Simulation summary

Compound; Space group; Case; Method; Remark; Result; lab value
GeSb2Te4; -; neutral Te vacancy (next to 3 Ge and 3 Sb) in a sheet, 28-atom cell; DFT (r2SCAN); doubtful; E_vac − E_VBM 4.60 eV; -
NbTi3Si4; Pmmm; -; DFT (PBEsol); -; DOS within ~0.4 eV of E_F 0.623 states/eV per atom; -
Na3Li3ZnGa2; Cm; -; DFT (PBEsol); -; formation energy per atom -0.03 eV atom⁻¹; -
Ru5Rh2; C2/m; (100)-oriented surface, 4.4 Å thick film; rev-vdW-DF2; -; DOS within ~0.2 eV of E_F 1.558 states/eV per atom; -
MoSSe; Cm; sheet, 2 layers; HSE06@PBE; -; computed min. direct gap 1.724 eV; -
fcc Ca; Fm-3m; (110)-oriented surface, 17.4 Å thick film; DFT (PBE); -; computed band gap 0.00 eV; bulk Ca (Fm-3m): band gap = 0 eV (a metal, no gap)
TiNbO4; Cmmm; (100)-oriented surface, 13.2 Å thick film; DFT (PBE); -; work function φ 4.79 eV; -
MnCoSi; Pnma; (100)-oriented surface, 8.4 Å thick film; BLYP; doubtful: it includes the strain energy of another functional's geometry; surface energy σ 1.82 J/m^2; -
MgZnSSe; P3m1; (11-20)-oriented surface, 6.0 Å thick film; DFT (r2SCAN); -; "mean NN distance 2.365 Å; z_max − z_min of the slab's atomic positions 4.532 Å; minimum interatomic distance 2.244 Å"; -
Sn; Imma; (100) surface, 5.8 Å film; AM05; doubtful: the k-mesh, or the interpolation on it, may be too coarse; DOS within ~0.2 eV of E_F 0.699 states/eV per atom; -
YCuZn2; Fm-3m; -; DFT (PBEsol); -; formation energy per atom -0.22 eV atom⁻¹; -
ordered CdS0.5Se0.5; P3m1; Sb substituting for S, substitution level 1/9; DFT (PBE); -; "a 4.336 Å; unit cell dimension c 6.997 Å; average bond length at the dopant site (4 nearest neighbors) 2.806 Å; relative change in volume per atom 1.977 %"; -
TaNbCN; P3m1; (11-20)-oriented surface, 7.5 Å thick film; DFT (LDA); -; work function φ 3.94 eV; -
BiSbSeTe2; -; Si substituting for Sb in a sheet, substitution level 1/4; BLYP+D3; doubtful: the moment doesn't fit the electron count, so bands are partly filled on this k-mesh; "computed max. energy gap near E_F 0.253 eV; computed gap between the highest occupied and lowest unoccupied levels 0.000 eV"; -
Ni2MgSn; Fm-3m; (110) surface, 12.9 Å film; DFT (PBEsol); -; surface energy σ 1.17 J/m^2; -
Ga3Al2As5; R3m; -; DFT (PBE); -; "a 4.059 Å; unit cell dimension c 49.67 Å"; -